Calculated properties

Q: What does DFT-PBEsol give for NbWMo2Si8 [I-4m2]?
A: The atomic volume is 14 Å³ per atom.

Task: estimate the SevenNet-l3i5+D3(BJ) (machine-learned potential) result for Cs4SnPI3 [P-6m2] (+1.5% [0001] uniaxial strain).
Answer: atomic volume 54 Å³ per atom

Q: What does MACE-MPA-0 (machine-learned potential) give for Cu2MgHfO4 [P-3m1]?
A: The atomic volume is 13 Å³ per atom.

Task: estimate the DFT-PBEsol result for SnSi2 [C2/m] (-1% [001] uniaxial strain).
Answer: atomic volume 24 Å³ per atom

Task: estimate the MACE-MPA-0 (machine-learned potential) result for MgY2Te4 [P-6m2] (-1% biaxial strain in the (0001) plane).
Answer: atomic volume 40 Å³ per atom

Q: What does DFT-PBE give for Zr3Ta3In4 [Amm2]?
A: The atomic volume is 21 Å³ per atom.

Task: estimate the DFT-PBEsol result for YAgOTe [R3m].
Answer: atomic volume 20 Å³ per atom

Q: What does DFT-PBE give for W2IrAg [Pmm2]?
A: The atomic volume is 16 Å³ per atom.

Q: What does CHGNet 0.3.0+D3(BJ) (machine-learned potential) give for Sb2O5 [Cmcm]?
A: The atomic volume is 14 Å³ per atom.
As measured, Sb2O5 (C2/c) has a volume of 11.37 Å³/atom (diffraction).

Q: What does DFT-PBEsol give for VTaC2 [P-6m2]?
A: The atomic volume is 10 Å³ per atom.

Task: estimate the DFT (r2SCAN) result for Nb4CN3 [P-6m2].
Answer: atomic volume 11 Å³ per atom

Task: estimate the r²SCAN+D3(BJ) result for SnCdO2 [P21/m].
Answer: atomic volume 17 Å³ per atom

Q: What does GFN1-xTB (tight binding) give for 4H-Ge (3 GPa)?
A: The atomic volume is 23 Å³ per atom.
Experiment gives Ge (Fd-3m) at ambient pressure a volume of 22.64 Å³/atom (298 K, diffraction).

Q: What does GFN1-xTB (tight binding) give for Sn4GeSi3 [Pmm2]?
A: The atomic volume is 27 Å³ per atom.

Q: What does vdW-DF-cx give for delta-TiCu?
A: The atomic volume is 14 Å³ per atom.
In experiments on it, the volume is 14.08 Å³/atom (diffraction).

Task: estimate the DFT (r2SCAN) result for 2H-ZnS.
Answer: atomic volume 20 Å³ per atom
Measurements on it find a volume of 19.81 Å³/atom (diffraction).